* Zn2As3Br (C2/c): r2SCAN (remark: without LO-TO splitting) maximum zone-center phonon frequency (no LO-TO splitting) 270 cm-1
* NbWS2Se2 (P-6m2), at the lattice parameters of WVS2Se2: HSE06+D3(BJ) (remark: without LO-TO splitting) maximum zone-center phonon frequency (no LO-TO splitting) 452 cm-1
* SnHgCs2S4 (C2): PBEsol (remark: without LO-TO splitting) maximum zone-center phonon frequency (no LO-TO splitting) 348 cm-1
* rock-salt ZrS (Fm-3m): PBEsol (remark: without LO-TO splitting) maximum zone-center phonon frequency (no LO-TO splitting) 261 cm-1
* CuNi5 (P4/mmm): r2SCAN (remark: without LO-TO splitting) maximum zone-center phonon frequency (no LO-TO splitting) 298 cm-1
* θ-Al2O3 (C2/m), uniaxial [010] strain of -1.5%, laterally clamped: PBEsol (remark: without LO-TO splitting) maximum zone-center phonon frequency (no LO-TO splitting) 825 cm-1; vs experiment: unstrained Al2O3 (corundum, R-3c): highest zone-centre phonon 751 cm⁻¹ (ceramic, Raman backscattering)
* YSI (Pmmn): r²SCAN+D3(BJ) (remark: without LO-TO splitting) maximum zone-center phonon frequency (no LO-TO splitting) 315 cm-1
* PdTeSe (P21/c), uniaxially strained by +0.8% along [010]: rVV10 (remark: without LO-TO splitting) maximum zone-center phonon frequency (no LO-TO splitting) 182 cm-1
* SnPbO3 (R-3): r2SCAN (remark: without LO-TO splitting) maximum zone-center phonon frequency (no LO-TO splitting) 642 cm-1
* B4NAs2Sb (I-42m), at a pressure of 0.5 GPa: PBEsol (remark: without LO-TO splitting) maximum zone-center phonon frequency (no LO-TO splitting) 845 cm-1
* MoWO6 (R3m): revPBE0 (remark: without LO-TO splitting) maximum zone-center phonon frequency (no LO-TO splitting) 1084 cm-1
* gamma′-AlNi3 (Pm-3m), +1.6% biaxial strain parallel to (001): HSE06 (remark: without LO-TO splitting) maximum zone-center phonon frequency (no LO-TO splitting) 332 cm-1
* HgAg2GeS3Te (Cm), +3% biaxial strain parallel to (001), zero out-of-plane strain: SevenNet-0 (machine-learned potential) (remark: without LO-TO splitting) maximum zone-center phonon frequency (no LO-TO splitting) 298 cm-1
* NbAl4 (R-3m): PBEsol (remark: without LO-TO splitting) maximum zone-center phonon frequency (no LO-TO splitting) 356 cm-1
* SnPt4Zr (F-43m): HSE06 (remark: without LO-TO splitting) maximum zone-center phonon frequency (no LO-TO splitting) 270 cm-1
* Cd2Pb2S3Se (R-3m): PBEsol (remark: without LO-TO splitting) maximum zone-center phonon frequency (no LO-TO splitting) 242 cm-1
* SnZnAg (P63mc): PET-MAD-S 1.6 (machine-learned potential) (remark: without LO-TO splitting) maximum zone-center phonon frequency (no LO-TO splitting) 173 cm-1
* Cu2AuPd (R3m): PET-OMat-S (machine-learned potential) (remark: without LO-TO splitting) maximum zone-center phonon frequency (no LO-TO splitting) 240 cm-1
* Zr2Al (P63/mmc), on the lattice of Ti2Al: HSE06 (remark: without LO-TO splitting) maximum zone-center phonon frequency (no LO-TO splitting) 410 cm-1
* CuPdHf2 (P4/mmm): PET-OMAD-S (machine-learned potential) (remark: without LO-TO splitting) maximum zone-center phonon frequency (no LO-TO splitting) 149 cm-1
* CsCl-type InRh: PET-OMat-S (machine-learned potential) (remark: without LO-TO splitting) maximum zone-center phonon frequency (no LO-TO splitting) 164 cm-1
* In2MgSe4 (I-42m): r2SCAN (remark: without LO-TO splitting) maximum zone-center phonon frequency (no LO-TO splitting) 282 cm-1
* Ca3Ir2Au (P4/mmm): PBEsol (remark: without LO-TO splitting) maximum zone-center phonon frequency (no LO-TO splitting) 229 cm-1
* Al2InScN4 (P-4m2): PET-OMat-S+D3(BJ) (machine-learned potential) (remark: without LO-TO splitting) maximum zone-center phonon frequency (no LO-TO splitting) 730 cm-1
* GaAl2In3N6 (C2/m): PBEsol (remark: without LO-TO splitting) maximum zone-center phonon frequency (no LO-TO splitting) 593 cm-1
* AlGa2BSb4 (P-42m): PBEsol (remark: without LO-TO splitting) maximum zone-center phonon frequency (no LO-TO splitting) 481 cm-1
* Ga2Rh3Nb (P4/mmm), at the lattice parameters of VRh3Ga2: PET-OMat-S (machine-learned potential) (remark: without LO-TO splitting) maximum zone-center phonon frequency (no LO-TO splitting) 255 cm-1
* Rh9V2Hf (P-3m1), +1.6% biaxial strain parallel to (0001): PBEsol (remark: without LO-TO splitting) maximum zone-center phonon frequency (no LO-TO splitting) 258 cm-1
* NaKRbP (F-43m): LDA (remark: without LO-TO splitting) maximum zone-center phonon frequency (no LO-TO splitting) 165 cm-1
* La6Sb2Se3S (C2): r2SCAN (remark: without LO-TO splitting) maximum zone-center phonon frequency (no LO-TO splitting) 217 cm-1
* MnRh2Al3 (P4/mmm): PBEsol (remark: without LO-TO splitting) maximum zone-center phonon frequency (no LO-TO splitting) 408 cm-1
* WAg5 (R32): EAM (force field) (remark: without LO-TO splitting) maximum zone-center phonon frequency (no LO-TO splitting) 174 cm-1